formula & symmetry & system & functional & remark & result & experimental value \\
\hline
ordered Hf$_{0.5}$Zr$_{0.5}$SSe & P$\bar{3}$m1 & under uniaxial strain of +3% in the [1$\bar{1}$00] direction & HSE06@PBE & - & theoretical minimum direct energy gap 1.547 eV & - \\
Ga$_{3}$Nb$_{3}$N$_{8}$ & Pm & - & PET-MAD-S 1.6 (machine-learned potential) & - & formation enthalpy -0.76 eV per atom & - \\
body-centered cubic Ti & - & - & PBE & - & D(E) averaged from about 0.2 eV below to about 0.2 eV above E$_{F}$ 2.317 states/eV per atom; mean carrier speed at the Fermi energy 2.960 10⁵ m/s & - \\
TiS2 & P-3m1 & +1.5% uniaxial strain along [11-20] & PBE+D3(BJ) & - & unit-cell edge length a 3.362 Å; cell length c 5.499 Å; volumetric mass density 3.425 g/cm³; mean nearest-neighbour distance 2.405 Å; shortest S–neighbor distance in the first coordination shell 2.405 Å; maximum first-shell S–neighbour separation r$_{max}$ 2.417 Å & unstrained TiS2 (C6, P-3m1): a = 3.405, c = 5.691 Å; unstrained TiS2 (hexagonal, P-3m1): density = 3.22 g/cm³ \\
Hf$_{8}$CN$_{3}$ & C222 & at 4 GPa & PW91 & - & D(E) averaged from about 0.4 eV below to about 0.4 eV above E$_{F}$ 0.407 states/eV per atom & - \\
In3Sn & Cmmm & -0.75% biaxial strain in the (010) plane & LDA & doubtful & energy relative to the unstrained structure 0.863 meV atom⁻¹ & - \\
Hf$_{3}$Zr$_{2}$TiN$_{6}$ & C2/m & under uniaxial strain of +3.6% in the [001] direction & PBEsol & - & volume per atom 11.4 Å³ per atom & - \\
NbN & Fm$\bar{3}$m & - & PBE & - & volume per atom 10.9 Å³ per atom & volume = 10.57 Å³/atom (diffraction) \\
CdSn2GeO4 & Cm & - & rev-vdW-DF2 & - & volumetric mass density 6.339 g/cm³; mean nearest-neighbour distance 2.105 Å; unit-cell edge length a 4.907 Å; cell length b 4.651 Å; cell length c 11.31 Å; lattice parameter β (conventional cell) 99.23 deg & - \\
LuTaO$_{4}$ & I$\bar{4}$m2 & - & MACE-MPA-0 (machine-learned potential) & - & minimum optical phonon frequency ω$_{min}$ at the Γ point (imaginary modes negative) 59.65 1/cm & - \\
MoPtSe$_{4}$ & P2/m & - & rVV10 & - & D(E) averaged from about 0.2 eV below to about 0.2 eV above E$_{F}$ 0.641 states/eV per atom & - \\
ordered InGa$_{0.5}$Al$_{0.5}$O$_{3}$ & P$\bar{6}$m2 & under biaxial strain of +1% in the (0001) plane & r2SCAN & - & volume per atom 11.3 Å³ per atom & - \\
ordered In$_{0.4}$Ga$_{0.4}$Al$_{0.2}$P & R3m & - & PET-OMat-S (machine-learned potential) & - & incompressibility 68 GPa & - \\
LaOBiS2 & - & sheet & HSE06@PBE & - & E$_{vac}$ − E$_{CBM}$ 4.23 eV & - \\
BiSbSeTe$_{2}$ & - & nanosheet, -1.5% equibiaxial in-plane strain & r²SCAN+D3(BJ) & - & energy relative to the unstrained structure 4.108 meV atom⁻¹; average in-plane stress σ$_{2D}$ (+ tensile, − compressive) -1.391 N/m & - \\
YTaC2 & R-3m & - & PBE & without LO-TO splitting & highest Γ-point phonon frequency 664 1/cm & - \\